Computed values

* diantimony triselenide (Pnma, #62), atomically thin sheet, N = 2 layers: DFT (LDA) conduction band minimum below the vacuum level 4.45 eV; vs expt.: Sb2Se3 (Pnma): electron affinity = 4.15 eV
* PbSnI4, atomically thin sheet: HSEsol conduction band minimum below the vacuum level 3.92 eV
* boron monoarsenide (Fmm2, #42), atomically thin sheet, 1 ML: rVV10 conduction band minimum below the vacuum level 4.20 eV
* LiNO2 (Imm2), (110) surface, 13.9 Å film: HSE06@PBE conduction band minimum below the vacuum level 3.55 eV
* Hf2Zr2Se4Te3S, sheet: DFT (r2SCAN) conduction band minimum below the vacuum level 4.98 eV
* InGaAlN3 (P3m1, #156), (11-20) face, film thickness 9.8 Å: vdW-DF2 conduction band minimum below the vacuum level 4.51 eV
* In3GaSe3Te, sheet: revTPSS (remark: doubtful) conduction band minimum below the vacuum level 3.98 eV
* ordered Ga0.5Al0.5Te, atomically thin sheet: DFT (r2SCAN) (remark: doubtful) conduction band minimum below the vacuum level 3.17 eV
* GaTeCl (Pnnm, #58), atomically thin sheet, N = 3 layers: PBE+D3(BJ) conduction band minimum below the vacuum level 4.29 eV
* wurtzite magnesium telluride, (11-20) face, film thickness 6.8 Å: DFT (r2SCAN) conduction band minimum below the vacuum level 2.77 eV
* WMoO4Br4 (Pm, #6), atomically thin sheet, 1 ML: rev-vdW-DF2 conduction band minimum below the vacuum level 6.00 eV
* bismuth selenide iodide (Pnma, #62), (0 1 0) face, film thickness 6.3 Å: DFT (PBEsol) conduction band minimum below the vacuum level 4.10 eV; vs expt.: BiSeI (Pnma): electron affinity = 4.1 eV (film, UPS ionisation energy minus the measured optical gap)